We ran PBEsol on CoCu [P-3m1] (at 10 GPa) and found that its net moment is 0.8 μB per atom.
We ran v2-sregTM on Fe5Sn [P-3m1] (-4.5% biaxial strain in the (0001) plane) and found that its calculated band gap is 0.0 eV.
We ran PET-OMAD-S (machine-learned potential) on NaCl-type SrO (ε$_{biax}$ = +1% in the (110) plane) and found that its volume is 17 Å³ per atom. As measured, unstrained SrO (Fm-3m) has a volume of 14.99 Å³/atom (diffraction).
We ran PBEsol on RbKNaAs [P6$_3$mc] (remark: without LO-TO splitting) and found that its top optical phonon is 157 cm⁻¹.
We ran r²SCAN on antifluorite Mg2Ge [Fm-3m] and found that its lowest optical phonon at the zone centre (negative if imaginary) is 221.9 cm⁻¹.
We ran PBEsol on Rb$_2$CaMgSb$_2$ [P-4m2] (under uniaxial strain of +1% in the [001] direction, other dimensions fixed) (remark: doubtful) and found that its hole mass (harmonic mean over directions) is 0.811 m_e.
We ran HISS on MnGa$_2$S$_4$ [P-3m1] (remark: not the ground state) and found that its net moment is 0.7 μB per atom.
When SiTe$_2$ [Pa-3] (uniaxially strained by +0.8% along [111]) is calculated with PBEsol, the volume is 25 Å³ per atom.